tetragonal TlLaCu2O4 (P4/mmm) by r²SCAN+rVV10 → calculated density 7.78 g cm⁻³, crystal binding energy relative to isolated atoms 4.91 eV/atom
orthorhombic LiIrSi (Pnma) by DFT (r2SCAN) → V/N 14.7 Å3/atom
rhombohedral NiPt (R-3m) by DFT (r2SCAN) → maximum local magnetic moment 1.02 μ_B, saturation magnetisation μ_0M_s 0.50 T, spin polarization ratio at the Fermi energy (absolute value) 41 %, E(lowest non-FM order) − E(FM) 83 meV per magnetic atom; vs experiment: Ni0.5Pt0.5 (alloy, Fm-3m): ordered moment = 0.28 μB (for Ni, magnetic diffuse neutron scattering); NiPt (disordered, Fm-3m): saturation moment per atom = 0.25 μB (disordered, vibrating sample magnetometer)
Na6Ge2O7 (C2) by DFT (r2SCAN) → V/N 13.6 Å3/atom